Computed values

compound & symmetry & system & functional & remark & result & experimental value \\
\hline
InCs & Fd$\bar{3}$m & - & PBEsol & - & calculated band gap 0.00 eV & - \\
AlCu & Pmmn & - & PBEsol & - & volume 13.2 Å³ per atom & AlCu (C2/m): volume 14.03 Å³/atom (diffraction) \\
diamond cubic Si & Fd-3m & at 2 GPa & PBE & doubtful & mean linear thermal expansion coefficient at 300 K 2.248 10⁻⁶/K & Si (Fd-3m) at ambient pressure: linear thermal expansion coefficient 2.616 10⁻⁶/K (300 K, handbook value) \\
MoZrSi$_{2}$ & R$\bar{3}$m & - & r²SCAN & - & energy of formation -0.25 eV per atom & - \\
antifluorite K$_{2}$Se & - & - & PBEsol & without LO-TO splitting & top optical phonon 124 cm⁻¹ & - \\
MoAu3 & Fm-3m & - & LDA & not the ground state; doubtful & density of states within about 0.4 eV of the Fermi level 0.993 states/eV per atom; spin polarisation near the Fermi level 14.52 % & - \\
B2 RuTi & Pm$\bar{3}$m & (001) in-plane biaxial strain of -0.5% & PBE+rVV10L & - & resistivity times mean free path, ρλ (in the basal plane) 14.85 10⁻¹⁶ Ω m²; resistivity times mean free path, ρλ (along c) 15.40 10⁻¹⁶ Ω m²; energy relative to the unstrained cell 1.068 meV/atom; mean in-plane stress, positive in tension -2.304 GPa & - \\
2H-ZnS & - & wurtzite-type initial configuration & HSEsol & - & calculated smallest direct gap 3.393 eV & band gap 3.91 eV (2H, 2 K, gap at Gamma) \\
TiNbN$_{2}$ & R3m & - & LDA & - & volume 12.3 Å³ per atom & - \\
AlB2-type YB$_{2}$ & P6/mmm & (10$\bar{1}$0) in-plane biaxial strain of +1.5% & PBEsol & - & lowest optical phonon at the zone centre (negative if imaginary) 339.6 cm⁻¹; electron-phonon coupling constant λ 0.396; electrons' mean free path at 300 K 9.304 nm & - \\
LiI & Fm-3m & - & GW (G0W0 from PBE) & - & calculated band gap 5.98 eV & band gap 6.1 eV (NaCl structure) \\
GeS$_{2}$ & I$\bar{4}$2d & lattice fixed to that of GeSe$_{2}$ & HSE06@PBE & - & calculated smallest direct gap 3.546 eV & - \\
CsCl-type InRh & - & - & PBE & - & bulk modulus 151 GPa & - \\
GeSi$_{3}$ & P3m1 & -0.5% [0001] uniaxial strain & Tersoff (force field) & - & energy relative to the unstrained cell 0.268 meV/atom; uniaxial stress, positive in tension -0.831 GPa & - \\
rhombohedral Bi & - & - & RPBE & doubtful & density of states within about 0.4 eV of the Fermi level 0.181 states/eV per atom & - \\
alpha-Mg & - & - & PBEsol & - & density of states within about 0.2 eV of the Fermi level 0.377 states/eV per atom; mean Fermi velocity 9.948 10⁵ m/s; shear modulus (Hill average) 19.80 GPa; Young's modulus (Hill average) 50.51 GPa; elastic constant C11 64.79 GPa; elastic constant C12 26.93 GPa & shear modulus 17.3 GPa (hcp, polycrystal), Young's modulus 44.3 GPa (polycrystal, 293 K), C11 58.6 GPa (single crystal), C12 24.9 GPa (single crystal) \\
Zn$_{3}$Mo & P6$_{3}$/mmc & - & CHGNet 0.3.0 (machine-learned potential) & - & volume 14.6 Å³ per atom & - \\
CsCl-type LaCd & Pm-3m & at 1 GPa & PBEsol & - & density of states within about 0.2 eV of the Fermi level 1.256 states/eV per atom; mean Fermi velocity 3.401 10⁵ m/s; shear modulus (Hill average) 18.64 GPa; Young's modulus (Hill average) 50.23 GPa; elastic constant C11 62.67 GPa; elastic constant C12 50.87 GPa & - \\
anatase TiO$_{2}$ & I4$_{1}$/amd & (001) in-plane biaxial strain of -1% & PBEsol & - & volume 11.3 Å³ per atom & unstrained TiO2 (I41/amd): volume 11.35 Å³/atom (298 K, diffraction) \\
MoSi2-type Ti2Pd & I4/mmm & -1.5% biaxial strain in the (001) plane & MEAM (force field) & doubtful: it relaxed to a cell whose proportions differ from the given one's by over 8%; without LO-TO splitting & top optical phonon 260 cm⁻¹ & - \\
Bi$_{2}$Sr$_{2}$Ca & P$\bar{3}$m1 & - & PBEsol & - & elastic constant C33 43.40 GPa; elastic constant C44 18.83 GPa; Poisson's ratio (Hill average) 0.313; longitudinal speed of sound in a polycrystal 2.918 km/s; transverse speed of sound in a polycrystal 1.523 km/s; elastic Debye temperature 151.6 K & - \\
B2 AgMg & - & (110) in-plane biaxial strain of +1.6% & optB88-vdW & - & density of states within about 0.2 eV of the Fermi level 0.284 states/eV per atom; mean Fermi velocity 12.88 10⁵ m/s; Drude plasma energy (mean over directions) 8.496 eV; resistivity times mean free path, ρλ (mean over directions) 9.297 10⁻¹⁶ Ω m²; mean in-plane stress, positive in tension 2.191 GPa & - \\
SiSn & P$\bar{6}$m2 & (0001) in-plane biaxial strain of +1.5% & PET-OMat-S (machine-learned potential) & - & energy relative to the unstrained cell 4.930 meV/atom; mean in-plane stress, positive in tension 1.852 GPa & - \\
ZnGeN$_{2}$ & R$\bar{3}$m & (0001) in-plane biaxial strain of +1% & LDA & - & calculated band gap 0.59 eV & unstrained ZnGeN2 (Pna21): band gap 3.2 eV \\
RhNb & P4/mmm & - & r²SCAN & - & energy of formation -0.45 eV per atom & - \\
NiAs-type SnIr & - & - & PBEsol & - & volume 19.2 Å³ per atom & volume 19.05 Å³/atom (diffraction) \\
MoW$_{2}$TaC$_{4}$ & Pmm2 & - & SevenNet-0 (machine-learned potential) & - & bulk modulus 353 GPa & - \\
ZnBeS$_{2}$ & P$\bar{4}$m2 & - & PW91 & - & calculated band gap 3.10 eV & - \\
tetragonal TiPbO$_{3}$ & P4mm & (001) plane strained biaxially by +2.4%, remaining dimensions unchanged & optB88-vdW & - & calculated band gap 1.92 eV & - \\
GaSrGeH & P3m1 & - & PBE0@PBE & - & calculated smallest direct gap 1.830 eV & - \\
VWN$_{2}$ & P$\bar{6}$m2 & - & r²SCAN & - & density of states within about 0.2 eV of the Fermi level 0.485 states/eV per atom; mean Fermi velocity 4.363 10⁵ m/s; shear modulus (Hill average) 239.2 GPa; Young's modulus (Hill average) 590.2 GPa; elastic constant C11 693.6 GPa; elastic constant C12 176.1 GPa & - \\
CaZn2Sb2 & P-3m1 & -1% biaxial strain in the (0001) plane & r²SCAN & - & strain normal to the (0001) plane 0.627 % & - \\